Computed values

| Compound | Symmetry | System | Method | Remark | Result | experiment |
|---|---|---|---|---|---|---|
| Al2BaSe2Te2 | Cccm, #66 | - | DD-r2SCANH+SOC | - | calculated smallest direct gap 3.948 eV | - |
| Ga2Sb2TeS3Se2 | P1, #1 | - | evGW@r2SCAN | - | calculated smallest direct gap 2.670 eV | - |
| RbTlO2 (rubidium thallium oxide) | R-3m, #166 | - | PBEsol | - | calculated smallest direct gap 1.059 eV | - |
| CaAgSb (calcium silver antimonide) | F-43m, #216 | - | B1WC | - | calculated smallest direct gap 1.053 eV | - |
| TlMgInCl6 (thallium magnesium indium chloride) | P312, #149 | - | HSE06 | - | calculated smallest direct gap 4.730 eV | - |
| GeSi7 | I-42m, #121 | - | HSE06 | - | calculated smallest direct gap 1.259 eV | - |
| InAlSb2 (indium aluminum antimonide) | R3m, #160 | - | AM05 | - | calculated smallest direct gap 0.305 eV | - |
| Hf2SnSSe5 | P3m1 | +1.6% uniaxial strain along [11-20] | HSE06+D3(BJ) | - | calculated smallest direct gap 1.686 eV; energy relative to the unstrained cell 2.255 meV/atom; uniaxial stress, positive in tension 1.887 GPa | - |
| CaC2-III | C2/m | - | r2SCAN | - | calculated smallest direct gap 3.107 eV | - |
| Al2Se5 | C2/m | -1% uniaxial strain along [010] | HSE06+D3(BJ) | doubtful: the k-points may have missed a band edge, or a crossing of bands | calculated smallest direct gap 2.444 eV | - |
| Na2YBiTe4 | P2/m | - | GW (G0W0@r2SCAN) | - | calculated smallest direct gap 2.346 eV | - |
| ScAl4N5 | I-4m2 | - | B3PW91 | - | calculated smallest direct gap 4.231 eV | Sc0.20Al0.80N (wurtzite, P63mc): band gap 5.4 eV (film, optical absorption) |
| Pb2GeSeTe2 | Imm2, #44 | at the lattice parameters of Pb2SnSeTe2 | optB88-vdW | - | calculated smallest direct gap 0.749 eV | - |
| IrCdRbBr4Cl2 | C2, #5 | +2.4% equibiaxial strain in (100) | ωB97X | - | calculated smallest direct gap 8.389 eV | - |
| Cs6Te2SeS | P3, #143 | - | HSE06 | - | calculated smallest direct gap 2.715 eV | - |
| MgAs2O6 | P-31m | -2.4% uniaxial strain along [11-20] | DD-r2SCANH | - | calculated smallest direct gap 7.481 eV | - |
| MgCd3Te4 (magnesium cadmium telluride) | R3m, #160 | - | LDA | - | calculated smallest direct gap 0.700 eV | - |
| Mg2GeSiP4 | I-4 | - | HSE06 | - | calculated smallest direct gap 2.102 eV | - |
| CdSe (cadmium selenide) | P42/mnm, #136 | strained +3.6% in shear between [110] and [001] | WC | - | calculated smallest direct gap 0.724 eV | unstrained CdSe (P63mc): band gap 1.7 eV (bulk) |
| SrPdTe (strontium palladium telluride) | I41md, #109 | - | rSCAN | - | calculated smallest direct gap 0.564 eV | - |
| Sr5SeS3Te | Cm | - | HSE06 | - | calculated smallest direct gap 3.285 eV | - |
| Al2PAs | P3m1 | - | HSE06 | - | calculated smallest direct gap 2.747 eV | - |
| wurtzite CdTe | - | -0.75% equibiaxial strain in (11-20) | PBEsol | - | calculated smallest direct gap 0.667 eV | CdTe (P63mc): band gap 1.47 eV (film, UV-Vis absorption) |
| HgZn2AsI3 | Pm, #6 | +2.4% equibiaxial strain in (010) | sX-LDA | - | calculated smallest direct gap 1.297 eV | - |